{"compound": "Cl2 Nb1 Se2", "space_group": "C2/m", "lab value": "Cl2 Nb1 Se2 (P-1): volume = 23.68 Å³/atom (diffraction)", "method": "optB88-vdW", "V/N [Å3/atom]": 24.0}
{"compound": "Nb4N4S3O", "space_group": "P1", "method": "DFT-LDA", "V/N [Å3/atom]": 13.1}
{"compound": "C1 Ge6 Sn1", "space_group": "P3m1", "system": "+2.25% uniaxial strain parallel to [0001]", "method": "r²SCAN", "V/N [Å3/atom]": 21.8}
{"compound": "4H-germanium", "space_group": "P6_3/mmc", "system": "-2.4% uniaxial strain parallel to [11-20]", "lab value": "unstrained Ge (Fd-3m): volume = 22.63 Å³/atom (298 K, diffraction)", "method": "SG4", "V/N [Å3/atom]": 22.3}
{"compound": "Ag1 F5 O1 Rb2 Zr1", "space_group": "I4mm", "method": "GGA-PBEsol", "V/N [Å3/atom]": 18.1}
{"compound": "Hg1 Mg1 Te2", "space_group": "P-4m2", "system": "under biaxial strain of +0.5% in the (001) plane", "method": "BLYP", "V/N [Å3/atom]": 37.9}
{"compound": "Al1 Ga1 P1 Sb1", "space_group": "Cc", "method": "DFT-LDA", "V/N [Å3/atom]": 23.6}
{"compound": "Ni1 Sn2", "space_group": "I4/mcm", "method": "HSE", "V/N [Å3/atom]": 18.6}
{"compound": "O5 Sn1 W1", "space_group": "Cm", "method": "GGA-PBEsol", "V/N [Å3/atom]": 14.0}
{"compound": "aluminum antimonide (AlSb)", "space_group": "P6_3/mmc", "lab value": "AlSb (F-43m): volume = 28.86 Å³/atom (diffraction)", "method": "PBEsol+D3", "V/N [Å3/atom]": 22.6}
{"compound": "Cl2 Cs2 I2 Sn1", "space_group": "I4/mmm", "method": "GGA-PBEsol", "V/N [Å3/atom]": 41.2}
{"compound": "anti-K2NiF4-type Ca4As2O", "method": "DFT-LDA", "V/N [Å3/atom]": 21.3}
{"compound": "La2NiZn", "space_group": "Amm2", "method": "HSE", "V/N [Å3/atom]": 26.2}
{"compound": "Y3SbSe2", "space_group": "Immm", "method": "r²SCAN", "V/N [Å3/atom]": 25.9}
{"compound": "La2 Mg2 Pd1", "space_group": "I4/mmm", "method": "vdW-DF-C09", "V/N [Å3/atom]": 26.3}
{"compound": "BaCu3", "space_group": "R-3m", "method": "SOGGA11", "V/N [Å3/atom]": 23.6}
{"compound": "Mo5 S6 Se4", "space_group": "Cm", "method": "GFN1-xTB (tight binding)", "remark": "doubtful: it relaxed to a cell whose proportions differ from the given one's by over 8%", "V/N [Å3/atom]": 18.6}
{"compound": "2H-tungsten disulfide", "system": "at 1.5 GPa", "lab value": "WS2 (P63/mmc) at ambient pressure: volume = 17.68 Å³/atom (diffraction)", "method": "rev-vdW-DF2", "V/N [Å3/atom]": 17.5}
{"compound": "Au4 Pt1", "space_group": "I4/m", "system": "under biaxial strain of -1.5% in the (100) plane", "method": "GGA-PBEsol", "V/N [Å3/atom]": 16.4}
{"compound": "thiogallate-type cadmium thioaluminate", "lab value": "volume = 22.82 Å³/atom (diffraction)", "method": "GGA-PBEsol", "V/N [Å3/atom]": 22.1}
{"compound": "La1 Os1 Si3", "space_group": "I4mm", "system": "under biaxial strain of -3% in the (001) plane", "method": "PET-OMat-S (machine-learned potential)", "V/N [Å3/atom]": 17.8}
{"compound": "Cd2 Hg1 S4 Zn1", "space_group": "R3m", "system": "+1% uniaxial strain parallel to [1-100]", "method": "HSE", "V/N [Å3/atom]": 24.3}
{"compound": "CoNiCd2", "space_group": "P4/mmm", "method": "OFR2", "V/N [Å3/atom]": 14.3}
{"compound": "SrCuInS3", "space_group": "Cmcm", "method": "GGA-PBEsol", "V/N [Å3/atom]": 20.1}
{"compound": "CsCl-type ScPt", "lab value": "volume = 17.45 Å³/atom (diffraction)", "method": "GGA-PBEsol", "V/N [Å3/atom]": 17.3}
{"compound": "B2 Hf2 W1", "space_group": "P4/mbm", "method": "GGA-PBEsol", "V/N [Å3/atom]": 13.1}
{"compound": "GaInAsN", "space_group": "P3m1", "method": "PET-OMat-S (machine-learned potential)", "V/N [Å3/atom]": 19.7}
{"compound": "As2Ga2AlSb5", "space_group": "R3m", "method": "PET-OMAD-S (machine-learned potential)", "V/N [Å3/atom]": 30.5}
{"compound": "S1 Se1 Sn2 Te2", "space_group": "P3m1", "system": "under biaxial strain of +1% in the (0001) plane", "method": "r2SCAN+D3(BJ)", "V/N [Å3/atom]": 28.2}
{"compound": "Ag2 Li2 S4 Ti1", "space_group": "C222", "method": "GGA-PBEsol", "V/N [Å3/atom]": 22.8}
{"compound": "Ti2Ni2InSb", "space_group": "I-42d", "method": "r²SCAN", "V/N [Å3/atom]": 17.1}
{"compound": "Ba2 Bi2 Cd1", "space_group": "Cmc2_1", "method": "HSE", "V/N [Å3/atom]": 40.2}